Computed values

CoF₄Li₂ (space group C2/m, no. 12) | r²SCAN+U (remark: the magnetic order is undecided) | maximum on-site magnetic moment 2.64 Bohr magnetons | magnetisation μ_0M 0.48 T | energy change from FM to the most stable non-FM ordering 0.0 meV per magnetic atom
FeGaIn₂Se₄ (space group P1, no. 1) | r²SCAN+rVV10 | maximum on-site magnetic moment 3.55 Bohr magnetons | magnetisation μ_0M 0.00 T | energy change from FM to the most stable non-FM ordering -64 meV per magnetic atom
VP4 (space group C2/c) | r2SCAN | maximum on-site magnetic moment 1.62 Bohr magnetons | magnetisation μ_0M 0.00 T | energy change from FM to the most stable non-FM ordering -145 meV per magnetic atom
CuSnYb (space group P6₃mc, no. 186) | r2SCAN | maximum on-site magnetic moment 0.35 Bohr magnetons | magnetisation μ_0M 0.00 T | spin polarization ratio at the Fermi energy (absolute value) 0.0 % | energy change from FM to the most stable non-FM ordering -7 meV per magnetic atom
Be₄C₃V (space group P6₃/mmc, no. 194) | r2SCAN (remark: the magnetic order is undecided) | maximum on-site magnetic moment 0.65 Bohr magnetons | magnetisation μ_0M 0.16 T | spin polarization ratio at the Fermi energy (absolute value) 61 % | energy change from FM to the most stable non-FM ordering 3 meV per magnetic atom
Mn3B4 (space group Immm) | r2SCAN | maximum on-site magnetic moment 2.45 Bohr magnetons | magnetisation μ_0M 1.44 T | spin polarization ratio at the Fermi energy (absolute value) 14 % | energy change from FM to the most stable non-FM ordering 34 meV per magnetic atom [measured: ordered moment 2.92 μB (for Mn, the larger of two Mn sites' saturated moments, by neutron diffraction)]
FGaT (space group P6₃/mmc, no. 194) | r²SCAN+rVV10 (remark: the magnetic order is undecided) | maximum on-site magnetic moment 2.80 Bohr magnetons | magnetisation μ_0M 0.71 T | spin polarization ratio at the Fermi energy (absolute value) 16 % | energy change from FM to the most stable non-FM ordering 3 meV per magnetic atom [measured: ordered moment 1.68 μB (hexagonal layered van der Waals, for Fe, 3 K, vibrating sample magnetometry), saturation moment per atom 0.8039 μB (hexagonal layered, 2 K, SQUID magnetometry)]
YbRh6P4 (space group P-6m2) | r2SCAN (remark: the magnetic order is undecided) | maximum on-site magnetic moment 0.28 Bohr magnetons | magnetisation μ_0M 0.02 T | spin polarization ratio at the Fermi energy (absolute value) 34 % | energy change from FM to the most stable non-FM ordering 2 meV per magnetic atom
Al₂Ce₅Ru₃ (space group I2₁3, no. 199) | r2SCAN | maximum on-site magnetic moment 0.72 Bohr magnetons | magnetisation μ_0M 0.21 T
Rb2InCrI6 (space group P-1) | r2SCAN | maximum on-site magnetic moment 3.32 Bohr magnetons | magnetisation μ_0M 0.00 T | energy change from FM to the most stable non-FM ordering -35 meV per magnetic atom
Sc2Co (space group I4/mcm) | r2SCAN | maximum on-site magnetic moment 0.87 Bohr magnetons | magnetisation μ_0M 0.00 T | spin polarization ratio at the Fermi energy (absolute value) 0.0 % | energy change from FM to the most stable non-FM ordering -17 meV per magnetic atom
Ba₃MnN₃ (space group P6₃/m, no. 176) | r²SCAN+rVV10 | maximum on-site magnetic moment 0.96 Bohr magnetons | magnetisation μ_0M 0.00 T | spin polarization ratio at the Fermi energy (absolute value) 0.0 % | energy change from FM to the most stable non-FM ordering -7 meV per magnetic atom
Y3Al (space group Pm-3m) | r2SCAN | maximum on-site magnetic moment 0.33 Bohr magnetons | magnetisation μ_0M 0.15 T | spin polarization ratio at the Fermi energy (absolute value) 35 %
Al₂Re (space group I4/mmm, no. 139) | r2SCAN | maximum on-site magnetic moment 0.49 Bohr magnetons | magnetisation μ_0M 0.23 T | spin polarization ratio at the Fermi energy (absolute value) 54 %
LiMnS₂ (space group P4/mmm, no. 123) | r2SCAN | maximum on-site magnetic moment 3.95 Bohr magnetons | magnetisation μ_0M 0.75 T | spin polarization ratio at the Fermi energy (absolute value) 100 % | energy change from FM to the most stable non-FM ordering 27 meV per magnetic atom
CoF₆Li₂Na (space group R3, no. 146) | r²SCAN+U | maximum on-site magnetic moment 3.14 Bohr magnetons | magnetisation μ_0M 0.00 T | energy change from FM to the most stable non-FM ordering -1 meV per magnetic atom
OPdTi₃ (space group Pm-3m, no. 221) | r2SCAN | maximum on-site magnetic moment 0.23 Bohr magnetons | magnetisation μ_0M 0.18 T | spin polarization ratio at the Fermi energy (absolute value) 50 % | energy change from FM to the most stable non-FM ordering 11 meV per magnetic atom
HRhTi₃ (space group P4₂/mmc, no. 131) | r²SCAN+rVV10 (remark: the magnetic order is undecided) | maximum on-site magnetic moment 0.38 Bohr magnetons | magnetisation μ_0M 0.04 T | spin polarization ratio at the Fermi energy (absolute value) 3 % | energy change from FM to the most stable non-FM ordering 2 meV per magnetic atom
AsMn₂SeTl (space group I4mm, no. 107) | r²SCAN+rVV10 | maximum on-site magnetic moment 3.95 Bohr magnetons | magnetisation μ_0M 0.00 T | energy change from FM to the most stable non-FM ordering -460.6 meV per magnetic atom
AgB₄Li₂Mn (space group P-6m2, no. 187) | r²SCAN+rVV10 (remark: the magnetic order is undecided) | maximum on-site magnetic moment 2.72 Bohr magnetons | magnetisation μ_0M 0.38 T | spin polarization ratio at the Fermi energy (absolute value) 30 % | energy change from FM to the most stable non-FM ordering -0.1 meV per magnetic atom
HfU₂ (space group P6/mmm, no. 191) | r2SCAN | maximum on-site magnetic moment 1.13 Bohr magnetons | magnetisation μ_0M 0.00 T | spin polarization ratio at the Fermi energy (absolute value) 0.0 % | energy change from FM to the most stable non-FM ordering -7 meV per magnetic atom
NaO₉Os₃ (space group P-3m1, no. 164) | r2SCAN | maximum on-site magnetic moment 0.38 Bohr magnetons | magnetisation μ_0M 0.00 T | spin polarization ratio at the Fermi energy (absolute value) 0.0 % | energy change from FM to the most stable non-FM ordering -12 meV per magnetic atom
La5Ga3 (space group I4/mcm) | r2SCAN | maximum on-site magnetic moment 0.15 Bohr magnetons | magnetisation μ_0M 0.08 T | spin polarization ratio at the Fermi energy (absolute value) 6 % | energy change from FM to the most stable non-FM ordering 19 meV per magnetic atom
CsNi₃Se₂Tl (space group R-3m, no. 166) | r2SCAN | maximum on-site magnetic moment 0.51 Bohr magnetons | magnetisation μ_0M 0.00 T | spin polarization ratio at the Fermi energy (absolute value) 54 % | energy change from FM to the most stable non-FM ordering -34 meV per magnetic atom